Calculated properties

A neutral O-site vacancy (site 1 of 3) in Mg3ZnO4 [Imm2, no. 44] (supercell size: 32 atoms) was studied in r2SCAN meta-GGA, where its calculated maximum gap around the Fermi energy equals 2.502 eV and its calculated energy gap between occupied and unoccupied states equals 2.502 eV.

Within HSE06 hybrid DFT, Hg substituting for Ga in ScAg2GaS4 [I-4] (1 in 5) is found to have a calculated maximum gap around the Fermi energy of 2.763 eV and a calculated energy gap between occupied and unoccupied states of 0.000 eV.

A neutral Al-site vacancy (site 2 of 3) in InAl3AsSb3 [P1, no. 1] (supercell size: 32 atoms) was studied in HSE06 hybrid DFT, where its calculated maximum gap around the Fermi energy equals 1.202 eV and its calculated energy gap between occupied and unoccupied states equals 0.000 eV.

Within r2SCAN+rVV10, GeCu2O4 [C2/c, no. 15] is found to have a calculated maximum gap around the Fermi energy of 0.945 eV and a calculated energy gap between occupied and unoccupied states of 0.945 eV.

Within HSEsol, a neutral Se-site vacancy (site 4 of 5) in Sn2BiSbSe5 [Cm, no. 8] (supercell size: 36 atoms) (remark: doubtful) is found to have a calculated maximum gap around the Fermi energy of 0.255 eV and a calculated energy gap between occupied and unoccupied states of 0.255 eV.

Within DFT (PBEsol), S at the Se position (site 2 of 4) in TlSbSe2 [P1, no. 1] (on 1 of 24 sublattice sites) is found to have a calculated maximum gap around the Fermi energy of 0.415 eV and a calculated energy gap between occupied and unoccupied states of 0.415 eV. In the lab, undoped TlSbSe2 (monoclinic, P21) shows a band gap of 0.82 eV (single crystal).

Within r2SCAN meta-GGA, a neutral Zn-site vacancy in rock-salt zinc(II) oxide [Fm-3m, no. 225] (supercell size: 32 atoms) is found to have a calculated maximum gap around the Fermi energy of 1.577 eV and a calculated energy gap between occupied and unoccupied states of 0.000 eV. In experiments on undoped ZnO (P63mc), the band gap is 3.4 eV.

Within HSE06 hybrid DFT, P at the O position (site 4 of 4) in lithium indium tungstate (LiInW2O8) [C2/c, no. 15] (on 1 of 32 sublattice sites) is found to have a calculated maximum gap around the Fermi energy of 1.957 eV, a calculated energy gap between occupied and unoccupied states of 1.957 eV, a total magnetic moment per cell of 1 Bohr magnetons and a maximum spin magnetic moment on a single atom of 0.461 Bohr magnetons.

Within PBE0, Ga4P3Sb [P3m1] is found to have a calculated maximum gap around the Fermi energy of 0.848 eV and a calculated energy gap between occupied and unoccupied states of 0.848 eV.

InAl7P6As2 [Cm, no. 8] was studied in HSE06 hybrid DFT, where its calculated maximum gap around the Fermi energy equals 2.110 eV and its calculated energy gap between occupied and unoccupied states equals 2.110 eV.

Y at the Zr position in SrZrP2O8 [P-1, no. 2] (on 1 of 4 sublattice sites) was studied in DFT (PBEsol), where its calculated maximum gap around the Fermi energy equals 4.185 eV and its calculated energy gap between occupied and unoccupied states equals 0.000 eV.

Within DFT-LDA, Br substituting for Se in Cd3SeTe2 [Cc] (1 in 6) is found to have a calculated maximum gap around the Fermi energy of 0.343 eV and a calculated energy gap between occupied and unoccupied states of 0.000 eV.

Within HSE06 hybrid DFT, Ni at the Si position in β-lutetium pyrosilicate (on 1 of 6 sublattice sites) is found to have a calculated maximum gap around the Fermi energy of 2.512 eV, a calculated energy gap between occupied and unoccupied states of 1.581 eV, a total magnetic moment per cell of 4 Bohr magnetons and a maximum spin magnetic moment on a single atom of 2.214 Bohr magnetons. Measurements on undoped Lu2Si2O7 (C2/m) find an optical gap of 7.15 eV (10 K, exciton peak in synchrotron VUV luminescence excitation).

BaH2O7Cl2 [C2/c, no. 15] was studied in r2SCAN0, where its calculated maximum gap around the Fermi energy equals 8.369 eV and its calculated energy gap between occupied and unoccupied states equals 8.369 eV.

A neutral O-site vacancy (site 2 of 3) in BaGeAs2O8 [C2/m, no. 12] (supercell size: 36 atoms) was studied in GW (G₀W₀@r2SCAN), where its calculated maximum gap around the Fermi energy equals 5.807 eV and its calculated energy gap between occupied and unoccupied states equals 5.807 eV.

Within rMS-RPBEl, Te at the Br position (2-fold site) in InCdBr3 [Pnma, no. 62] (on 1 of 24 sublattice sites) is found to have a calculated maximum gap around the Fermi energy of 1.382 eV and a calculated energy gap between occupied and unoccupied states of 0.738 eV.